Computed values

Within r²SCAN, monoclinic Hf₆N₅ (space group C2/m) is found to have a net magnetization of 0.0 μB/atom.

Within PBEsol+DMFT at 600 K with a fixed double counting, rhombohedral Ba₃Ni₇C₂ (space group R3̄m) is found to have a minimum of the magnetic-ion character at the VBM and at the CBM (DMFT, 0 if gapless or if the gap is set by a wide band) of 0.00 %.

Within PBEsol+DMFT at 600 K with J = 0.2 eV and a fixed double counting, paramagnetic, orthorhombic CoZnGa (space group Pmmm) (j: 0.2, double counting: fixed, bands: pbesol, kelvin: 600) is found to have a paramagnetic DMFT band gap of 0.0 eV, a DFT+DMFT mass enhancement factor of 1.29, a γ_DMFT per f.u. of 3.8 mJ/(mol K²), a max. long-lived local moment mz (DMFT, PM phase) of 0.08 μB and a largest equal-time local moment along one axis in DMFT of 1.26 μB.

Sc4IrAl3 (space group Pmmm) was studied in r²SCAN, where its V/N equals 18 A^3/atom.

Within r²SCAN, monoclinic lanthanum orthotantalate is found to have a net magnetization of 0.0 μB/atom.

Within r²SCAN, a (1 1 2)-oriented tetragonal Re₂Be surface (space group I4/mcm) is found to have an E_vac − EF of 4.6 eV.

a (0 1 0)-oriented orthorhombic Y₃MgN surface (space group Imma) was studied in r²SCAN, where its γ_surf equals 1.1 J/m^2.

Within r2SCAN+rVV10, tetragonal NaGaTe₂ (space group I4̄2d) is found to have a V/N of 33 A^3/atom.

monoclinic Hg₃Bi₄Sb₂ (space group C2/m) was studied in r2SCAN+rVV10, where its relative surplus of electronic states immediately below the Fermi energy over those immediately above equals -4.5 % and its density of states on the low-DOS side of the Fermi energy equals 0.38 per eV per atom.

cubic TlUO₃ (space group Pm3̄m) was studied in r²SCAN, where its site magnetic moment (max.) equals 0.92 μB, its magnetisation μ0M equals 0.00 T and its energy of the lowest non-ferromagnetic order relative to the ferromagnetic state equals -14 meV per magnetic atom.

a (0 0 1)-oriented ramsdellite titania surface (space group Pnma) was studied in r²SCAN, where its IP equals 7.9 eV. In experiments on TiO2 (P42/mnm), the ionisation energy is 7.36 eV (single crystal, (001) face, photoelectron spectroscopy).

tetragonal KMgP (space group P4/nmm) was studied in diffusion Monte Carlo on cohesion (with LDA's fixed nodes, against r2SCAN), where its cohesive energy correction ΔE_coh from diffusion quantum Monte Carlo equals -0.05 eV atom⁻¹.

Within G0W0 from r2SCAN, Sr3Ga4O9 (space group P-1) is found to have a calculated direct–fundamental quasiparticle gap difference (G₀W₀, electron–hole interaction neglected) of 0.06 eV.

rhombohedral Li₂WTcO₆ (space group R3) was studied in r2SCAN+U, where its ΔHf equals -2.2 eV atom⁻¹.

Within r2SCAN+U, a (1 0 0)-oriented monoclinic Mn₅O₈ surface (space group C2/m) is found to have a γ_surf of 0.9 J/m^2.

a (1 0 1)-oriented monoclinic BaBS₃ surface (space group P2₁/c) was studied in r²SCAN, where its γ_surf equals 0.3 J/m^2.